At the PBE level, BiCd2AsS6 in P-31c shows a total energy minus that of the P-31m configuration in which 67% of pairs are unlike of -5.054 meV per atom.

At the r²SCAN+rVV10 level, YN in P63/mmc (started as NiAs type) shows an atomic volume of 14.9 A^3/atom. Experiment gives YN (Fm-3m) a volume of 14.65 Å³/atom (diffraction).

At the MS2 level, Ti2AgYO6 in I-42m shows a computed electronic band gap of 1.70 eV.

At the r²SCAN level, Zr2HfN3 in Cmmm shows a computed electronic band gap of 0.00 eV.

At the PBE level, AuCuO2 in R-3m shows an E_form of -0.05 eV atom⁻¹.

At the r²SCAN level, In4Sb3I3 in P2/m (-2.25% biaxial strain in the (001) plane) shows a computed electronic band gap of 0.00 eV.

At the PBEsol level, ordered Cd0.25Zn0.75S0.25Se0.75 in R3m (remark: doubtful) shows an average high-frequency dielectric constant of 7.280 and an orientationally averaged refractive index in the long-wavelength limit of 2.698.

At the PBEsol level, CoIrSi2 in P21 ((001) in-plane biaxial strain of -0.5%) shows a longest Co–neighbour distance in the first coordination sphere of 2.851 Å and a strain along the (001) plane normal of 0.649 %.

According to PBEsol, a sheet of Mn2S2Se (on the lattice of Ti2S2Se) (remark: doubtful: the average over energy may be far from the value at the Fermi level itself, and can even change the other way) has a spin polarization P close to the Fermi level of 66.82 %.

According to MACE-MPA-0 (machine-learned potential), IrCo3Si4 in R3 (remark: without LO-TO splitting) has a highest optical phonon frequency at Γ of 414 1/cm.

At the PBEsol level, sinoite (disilicon dinitride oxide) (+1% uniaxial deformation along [001]) shows an a of 8.918 Å, a unit-cell parameter b of 5.516 Å, a length of lattice vector c of 4.916 Å, a density ρ of 2.751 g/cm^3, a ⟨dNN⟩ of 1.672 Å and a minimum first-shell distance around N of 1.732 Å. In experiments on Si2N2O (Cmc21), a = 8.872, b = 5.492, c = 4.849 Å (diffraction, on the paper's own axes). In experiments on unstrained Si2N2O (orthorhombic, Cmc21), the density is 2.81 g/cm³ (theoretical density).

At the r²SCAN+rVV10 level, Nb2WHfO8 in Cmm2 shows a DOS within ~0.4 eV of EF of 0.415 states/eV per atom.